Formula & Symmetry & Functional & Volume [Å³ per atom] & experiment \\
\hline
SnCSi & P-3m1 & r²SCAN+SOC & 17.4 & - \\
Hf3Se4Te2 & P-3m1 & rev-vdW-DF2 & 26.5 & - \\
Ag2ZnSiO4 & Pc & PET-MAD-S 1.6 (machine-learned potential) & 13.0 & volume = 12.98 Å³/atom (diffraction) \\
Y2CuAgC & P4/mmm & DFT-r2SCAN & 18.9 & - \\